chalcopyrite ZnGeN2 by PBEsol -> mean atomic volume 11 Å3/atom; vs experiment: ZnGeN2 (Pna21): volume 11.40 Å³/atom (diffraction)
BeMg4SSe4 [R3m] by HSE06 -> E_f -1.3 eV atom⁻¹
Fe2PtPd [P4/mmm], +2.4% (001) biaxial strain by HSE06 -> theoretical band-gap energy 0.0 eV
ZrPdCu [I4mm] by PBEsol -> direction-averaged ρλ 13.72 10⁻¹⁶ Ω m², ab-plane ρ × λ 12.45 10⁻¹⁶ Ω m², (ρλ)_c 17.26 10⁻¹⁶ Ω m², Poisson's ratio (Hill) 0.348
antifluorite K2Te, +1.5% uniaxial deformation along [001] by PBEsol -> mean atomic volume 45 Å3/atom; vs experiment: unstrained K2Te (Fm-3m): volume 45.15 Å³/atom (diffraction)
Sr2IrCuN2 [Pmmm] by HSE06 -> theoretical band-gap energy 0.0 eV
Cu2SiO4 [I-42d], +0.8% (001) biaxial strain by MS-B86bl -> average DOS within approximately ±0.4 eV of the Fermi level 0.417 states/eV per atom, spin polarization P close to the Fermi level -64.81 %, maximum atom-resolved spin moment 0.706 μB
beta-NbNO, +0.5% (010) biaxial strain by HSE06 -> theoretical band-gap energy 2.9 eV; vs experiment: NbNO (P21/c): optical gap 2.1 eV (at an unstated temperature, on a film)
IrCo7 [Fm-3m], at the lattice parameters of IrRh7 by r²SCAN (remark: without LO-TO splitting) -> highest Γ-point phonon frequency 178 cm^-1
TiPdNiGa [F-43m], at the lattice parameters of TiPdNiAl by PBEsol (remark: without LO-TO splitting) -> highest Γ-point phonon frequency 224 cm^-1
SrLaPt2Ga2 [P-3m1] by r²SCAN -> (ρλ)_c 19.76 10⁻¹⁶ Ω m²
NbAu [P2_1/m] by r²SCAN -> volumetric mass density 13.61 g/cm^3, mean NN distance 2.856 Å, cell length a 2.856 Å, b-axis length 2.857 Å, c-axis lattice parameter 8.670 Å, interaxial angle β in the conventional cell 90.03 deg